Computed values

crystal & space group & system & measured & method & remark & highest Γ-point phonon frequency [1/cm] \\
\hline
PdAlSn & F$\bar{4}$3m, #216 & - & - & HSE03 & without LO-TO splitting & 206 \\
Y2RuNiZn & Imm2 & - & - & r2SCAN & without LO-TO splitting & 198 \\
HfZn$_3$ & Pm$\bar{3}$m, #221 & - & - & PBEsol & without LO-TO splitting & 195 \\
AgAlO2 & P3m1 & - & AgAlO2 (3-layer polytype, R-3m): highest zone-centre phonon 711 cm⁻¹ (powder, Raman) & PBEsol & without LO-TO splitting & 660 \\
K2PdO2 & Cmc21 & - & - & PBEsol & without LO-TO splitting & 529 \\
Rb$_4$HCl$_2$Br & P2/m, #10 & - & - & PET-OMAD-S+D3(BJ) (machine-learned potential) & without LO-TO splitting & 486 \\
orthorhombic Sb2Se3 & Pnma & -3% biaxial strain in the (100) plane, other dimensions held & unstrained Sb2Se3 (orthorhombic Pbnm, Pnma): highest zone-centre phonon 213.3 cm⁻¹ (single crystal, Raman spectroscopy) & rVV10 & without LO-TO splitting & 206 \\
BaMgCu$_2$Al$_2$ & P$\bar{3}$m1, #164 & - & - & r2SCAN & without LO-TO splitting & 310 \\